Simulation summary

Formula	Space group	Theory	Remark	Result	lab value
La15Cu16O45(BO3)	No. 8	r²SCAN+U	-	maximum atomic magnetic moment μ_max 0.80 Bohr magnetons; magnetization 0.00 T	-
Cr2WO6	No. 60	r²SCAN+U	-	maximum atomic magnetic moment μ_max 2.43 Bohr magnetons; magnetization 0.00 T; energy of the lowest non-ferromagnetic order relative to the ferromagnetic state -3 meV per magnetic atom	Cr2WO6 (P42/mnm): ordered moment 2.14 μB (for Cr, 4.2 K)
Ca2Sc3RuSn2	No. 123	r²SCAN	the magnetic order is undecided	maximum atomic magnetic moment μ_max 0.33 Bohr magnetons; magnetization 0.00 T; spin polarization ratio at the Fermi energy (absolute value) 0.00 %; energy of the lowest non-ferromagnetic order relative to the ferromagnetic state -3 meV per magnetic atom	-
Heusler Co2TaGa	-	r²SCAN	-	maximum atomic magnetic moment μ_max 1.16 Bohr magnetons; magnetization 0.45 T; spin polarization ratio at the Fermi energy (absolute value) 100 %; energy of the lowest non-ferromagnetic order relative to the ferromagnetic state 130 meV per magnetic atom	-
Ag5CrF8	No. 58	r²SCAN	the magnetic order is undecided	maximum atomic magnetic moment μ_max 2.41 Bohr magnetons; magnetization 0.17 T; energy of the lowest non-ferromagnetic order relative to the ferromagnetic state 0.0 meV per magnetic atom	-
Ta31Sb5Se4	No. 75	r²SCAN	the magnetic order is undecided	maximum atomic magnetic moment μ_max 0.20 Bohr magnetons; magnetization 0.01 T; spin polarization ratio at the Fermi energy (absolute value) 0.00 %; energy of the lowest non-ferromagnetic order relative to the ferromagnetic state 0.0 meV per magnetic atom	-
Mg3Fe8Cr(SO4)8F8	No. 2	r²SCAN+U	the magnetic order is undecided	maximum atomic magnetic moment μ_max 3.51 Bohr magnetons; magnetization 0.06 T; energy of the lowest non-ferromagnetic order relative to the ferromagnetic state -4.7 meV per magnetic atom	-
Li2CoN	P6/mmm	r²SCAN	-	maximum atomic magnetic moment μ_max 1.44 Bohr magnetons; magnetization 0.00 T; energy of the lowest non-ferromagnetic order relative to the ferromagnetic state -394 meV per magnetic atom	-
TbThPd	No. 132	r²SCAN	4f moments left out; the magnetic order is undecided	maximum atomic magnetic moment μ_max 0.06 Bohr magnetons; magnetization 0.04 T; spin polarization ratio at the Fermi energy (absolute value) 2 %	-
orthorhombic bismuth chromite	-	r²SCAN+U	-	maximum atomic magnetic moment μ_max 2.41 Bohr magnetons; magnetization 0.00 T; energy of the lowest non-ferromagnetic order relative to the ferromagnetic state -29.8 meV per magnetic atom	BiCrO3 (C2/c): saturation moment per atom 0.01 μB (in a saturating field, approximate weak net moment of antiferromagnet, below 120 K); BiCrO3 (monoclinic distorted perovskite, C2/c): ordered moment 2.55 μB (powder, for Cr, neutron diffraction)
LiGdAg8Cd2Ge4Te8Se8	No. 5	r²SCAN+rVV10	the magnetic order is undecided	maximum atomic magnetic moment μ_max 7.01 Bohr magnetons; magnetization 0.09 T; energy of the lowest non-ferromagnetic order relative to the ferromagnetic state -3 meV per magnetic atom	-
NiTi(BO3)2	No. 148	r²SCAN+U	-	maximum atomic magnetic moment μ_max 1.73 Bohr magnetons; magnetization 0.00 T; energy of the lowest non-ferromagnetic order relative to the ferromagnetic state -2 meV per magnetic atom	-
Li3GdN2	Ia-3	r²SCAN+rVV10	-	maximum atomic magnetic moment μ_max 6.86 Bohr magnetons; magnetization 0.00 T; energy of the lowest non-ferromagnetic order relative to the ferromagnetic state -1 meV per magnetic atom	-
Y3Ge4Br	No. 59	r²SCAN+rVV10	the magnetic order is undecided	maximum atomic magnetic moment μ_max 0.07 Bohr magnetons; magnetization 0.02 T; spin polarization ratio at the Fermi energy (absolute value) 17 %	-
Ni17Rh2O20	No. 2	r²SCAN+U	-	maximum atomic magnetic moment μ_max 1.67 Bohr magnetons; magnetization 0.06 T; energy of the lowest non-ferromagnetic order relative to the ferromagnetic state -89.5 meV per magnetic atom	-
Cs2WO3	Immm	r²SCAN+rVV10	the magnetic order is undecided	maximum atomic magnetic moment μ_max 0.22 Bohr magnetons; magnetization 0.05 T; spin polarization ratio at the Fermi energy (absolute value) 12 %	-
FeCo2Ni	No. 216	r²SCAN	-	maximum atomic magnetic moment μ_max 2.99 Bohr magnetons; magnetization 1.93 T; spin polarization ratio at the Fermi energy (absolute value) 81 %; energy of the lowest non-ferromagnetic order relative to the ferromagnetic state 138 meV per magnetic atom	-
CrRh2Se4	No. 12	r²SCAN	-	maximum atomic magnetic moment μ_max 3.29 Bohr magnetons; magnetization 0.00 T; spin polarization ratio at the Fermi energy (absolute value) 0.00 %; energy of the lowest non-ferromagnetic order relative to the ferromagnetic state -20 meV per magnetic atom	-
Co3Pt7Ga2	No. 164	r²SCAN	-	maximum atomic magnetic moment μ_max 2.08 Bohr magnetons; magnetization 0.00 T; spin polarization ratio at the Fermi energy (absolute value) 0.00 %; energy of the lowest non-ferromagnetic order relative to the ferromagnetic state -17 meV per magnetic atom	-
BiNiO4	I41md	r²SCAN	-	maximum atomic magnetic moment μ_max 0.96 Bohr magnetons; magnetization 0.17 T; spin polarization ratio at the Fermi energy (absolute value) 79 %; energy of the lowest non-ferromagnetic order relative to the ferromagnetic state 25 meV per magnetic atom	-
MnFeOs2	Cmcm	r²SCAN	-	maximum atomic magnetic moment μ_max 3.06 Bohr magnetons; magnetization 0.02 T; spin polarization ratio at the Fermi energy (absolute value) 13 %	-
SnV2I6	No. 164	r²SCAN+rVV10	the magnetic order is undecided	maximum atomic magnetic moment μ_max 2.71 Bohr magnetons; magnetization 0.22 T; energy of the lowest non-ferromagnetic order relative to the ferromagnetic state 0.0 meV per magnetic atom	-
PbMn2Ti3O12	No. 113	r²SCAN+U	-	maximum atomic magnetic moment μ_max 2.61 Bohr magnetons; magnetization 0.00 T; energy of the lowest non-ferromagnetic order relative to the ferromagnetic state -0.9 meV per magnetic atom	-
Co5Be4Al	No. 123	r²SCAN	-	maximum atomic magnetic moment μ_max 1.09 Bohr magnetons; magnetization 0.00 T; spin polarization ratio at the Fermi energy (absolute value) 0.00 %; energy of the lowest non-ferromagnetic order relative to the ferromagnetic state -11 meV per magnetic atom	-